formula & symmetry & case & method & remark & mean atomic volume [Å3/atom] & lab value \\
\hline
GeC & P3m1, no. 156 & - & GFN1-xTB (tight binding) & doubtful: it relaxed to a cell whose proportions differ from the given one's by over 8% & 13 & - \\
LaAlGeN$_2$O$_2$ & P3m1, no. 156 & - & DFT-r2SCAN & - & 15 & - \\
potassium uranium telluride KU$_2$Te$_6$ & Immm, no. 71 & +0.75% uniaxial strain along [001] & DFT-r2SCAN & - & 35 & - \\
MgZnHg2Te4 & I-42m & +3% biaxial strain in the (001) plane & DFT-PBEsol & - & 33 & - \\
Sc-Zr compound ScZr$_8$ & P6/mmm, no. 191 & - & DFT-r2SCAN & - & 23 & - \\
Ta5Nb3Mn4In4 & I4mm & at 2.5 GPa & DFT-r2SCAN & - & 17 & - \\
CS$_2$ & P4$_2$/mnm, no. 136 & - & rVV10 & - & 26 & - \\
InAl$_3$N$_2$Sb$_2$ & Cmm2, no. 35 & - & BEEF-vdW & - & 20 & - \\
SrTlO$_6$Cl & P312, no. 149 & - & DFT-HSE06 & - & 14 & - \\
yttrium boride YB$_{12}$ & Fm$\bar{3}$m, no. 225 & - & r2SCAN+D3(BJ) & - & 8 & volume = 8.11 Å³/atom (diffraction) \\
La-Au-Al compound La$_2$Au$_6$Al & P$\bar{3}$m1, no. 164 & - & DFT-HSE06 & - & 22 & - \\
La$_2$TiZnSb$_2$O$_2$ & P$\bar{4}$m2, no. 115 & - & vdW-DF-cx & - & 21 & - \\